Simulation summary

| Compound | Symmetry | System | Functional | Remark | Atomic volume [Å³/atom] | experiment |
|---|---|---|---|---|---|---|
| Al1 In2 Se2 Te1 | Cm, no. 8 | -1% biaxial strain in the (001) plane | r2SCAN+D3(BJ) | - | 29.6 | - |
| beta-ZrSi | - | +2.25% uniaxial strain along [100] | DFT (PBEsol) | - | 17.4 | unstrained ZrSi (Cmcm): volume 17.49 Å³/atom (diffraction) |
| In2CuSn | Fm-3m | at 4 GPa | optB88-vdW | - | 22.1 | - |
| As1 Mn1 Ni2 | P4/mmm, no. 123 | -0.8% biaxial strain in the (001) plane | DFT (r2SCAN) | doubtful | 12.1 | - |
| CH3Cl | Cmc21, no. 36 | at 4.5 GPa | r2SCAN+rVV10 | - | 9.0 | - |
| La3 Pd2 | I4/mmm, no. 139 | - | DFT (PBEsol) | - | 25.3 | - |
| Au1 Ca1 Ga1 La1 | F-43m, no. 216 | - | DFT (r2SCAN) | - | 25.6 | - |
| Cd1 Mo3 | Pm-3n, no. 223 | - | DFT-LDA | - | 15.5 | - |